r2SCAN meta-GGA run on CuYS2 (P3m1, #156) finished: shear modulus μ = 37 GPa, E-modulus = 97 GPa
r²SCAN+rVV10 run on HgBaGeSe4 (Ama2, #40) finished: magnetic moment per atom = 0.00 μB per atom
r²SCAN+rVV10 run on TcVTe(110) slab (F-43m, #216) finished: ionization potential = 4.12 eV
r²SCAN+rVV10 run on ZnAg2I4 (I-4, #82) finished: bulk modulus = 21 GPa
HSE06 hybrid DFT run on Y2Ge2O7 (C2/m, #12) finished: calculated smallest direct band-gap energy Eg,dir = 5.90 eV
r²SCAN+rVV10 run on Ga4InS5 (Pnnm, #58) finished: shear modulus μ = 21 GPa, E-modulus = 52 GPa
GGA-PBEsol run on VSi2 (Fddd, #70) finished: calculated bandgap energy = 0.00 eV; vs measured: VSi2 (P6222): band gap = 0 eV (a metal, no gap)
r²SCAN, with independent particles run on Au5ZrSc4 (P4/m, #83), gap: HSE06, wavelength: 248, period: 100, width: 30, height: 150 finished: 248 nm refractive index (RI) of the film = 2.40, 248 nm k value of the film = 1.56
HSE06, on the structure from r²SCAN, of the electrons alone, at long wavelengths run on NbTi6Gd9O28 (Pm, #6) finished: optical index n = 2.176, double refraction = 0.053
r²SCAN+rVV10 run on CsYO2 (R-3m) finished: magnetic moment per atom = 0.00 μB per atom
GGA-PBEsol run on Mg6Si4C4O7 (P-3m1) finished: formation energy from the elements = -1.85 eV atom⁻¹
r2SCAN meta-GGA run on hexagonal Li2O2 finished: shear modulus μ = 57 GPa, E-modulus = 139 GPa
r2SCAN meta-GGA run on Re2VTa (Fm-3m, #225) finished: lowest zone-center optical phonon frequency = 177 1/cm, highest zone-centre vibrational wavenumber excluding the longitudinal-optical (LO) shift = 240 1/cm
r2SCAN meta-GGA run on SnPtSe(010) slab (Pca21, #29) finished: ionization potential = 5.51 eV
r2SCAN meta-GGA run on RhNi6Li2H9 (P-3m1, #164) finished: calculated bandgap energy = 0.00 eV
Boltzmann equation in r²SCAN, with Ca's mass set to 87.6 run on Co2CaSrN2 (P4/mmm, #123), temperature: 300, mass of: Ca, mass: 87.6 finished: mean phonon Γ/ω at 300 K (r2SCAN BTE, atomic mass of one species altered) = 1.26 %, coherence fraction κC/(κP + κC) at 300 K from r2SCAN BTE calculations with one element's mass modified = 0.85 %, Γ_4ph/Γ_total of heat-carrying phonons at 300 K (r2SCAN, BTE, mass of one element changed) = 15.8 %, mean free path Λ50 at which the normalized cumulative κ_lat reaches 0.5 (r²SCAN BTE, one element's mass modified, T = 300 K) = 31.9 nm
r2SCAN meta-GGA run on Al2Si2O7 (C2/c, #15) finished: density ρ = 3.19 g cm⁻³, energy above the lowest-energy combination of other phases = 8 meV/atom, cohesive energy per atom = 6.46 eV atom⁻¹; vs measured: Al2Si2O7 (metakaolinite): density = 2.6 g/cm³ (298 K)
phonons alone in r²SCAN, at 300 K run on HfScN2 (P63/mmc, #194) finished: electron λ_mfp (300 K, r2SCAN) = 9.3 nm
r²SCAN+rVV10 run on GaInN2(110) slab (I-42d, #122) finished: specific surface energy = 1.94 J m-2
HSE06 hybrid DFT run on MgAgLuTe3 (P63mc, #186) finished: calculated smallest direct band-gap energy Eg,dir = 2.64 eV
r2SCAN meta-GGA run on InO (I4/mmm, #139) finished: density ρ = 5.96 g cm⁻³, energy above the lowest-energy combination of other phases = -4 meV/atom, cohesive energy per atom = 4.15 eV atom⁻¹
HSE06 with spin-orbit coupling run on PbTe (Cmcm, #63) finished: Eg,dir − Eg (HSE06+SOC) = 0.46 eV, HSE06 band gap reduction due to spin-orbit coupling = 0.82 eV
r2SCAN meta-GGA run on Hf3Sb2O9 (C2, #5) finished: atomic volume = 12.2 Å³/atom
r2SCAN meta-GGA run on La5Sb3 (P63/mcm, #193) finished: formation energy from the elements = -1.18 eV atom⁻¹; vs measured: formation enthalpy = -853.7 kJ/mol (300 K, direct-reaction isoperibol calorimetry)
r2SCAN meta-GGA run on B5CN4 (Pmma, #51) finished: magnetic moment per atom = 0.00 μB per atom
r²SCAN+U run on Cr2TiV2O10 (P21/c) finished: magnetic moment per atom = 0.20 μB per atom
GGA-PBEsol run on KNa8V3O3S9 (Cc) finished: energy above the lowest-energy combination of other phases = 6 meV/atom
r2SCAN meta-GGA run on Ti2SiN (P63/mmc, #194) finished: bulk modulus = 194 GPa
r²SCAN+DMFT at 600 K, paramagnetic, with an assumed rate for phonons run on TcIrMg2O6 (Pc, #7), double counting: following, bands: r2scan, kelvin: 600 (remark: with mostly assumed scattering) finished: electrical resistivity at 600 K from dynamical mean-field theory = 309 uOhm cm, S (DMFT, 600 K) = 26 uV/K
r2SCAN meta-GGA run on Ga3Co3O8(01-12) slab (R-3m, #166) finished: ionization potential = 5.40 eV
r²SCAN+rVV10 run on BeHfB (P-6m2, #187) finished: shear modulus μ = 179 GPa, E-modulus = 408 GPa
r²SCAN+rVV10 run on BiCdSr2As (Cmc21, #36) finished: magnetic moment per atom = 0.00 μB per atom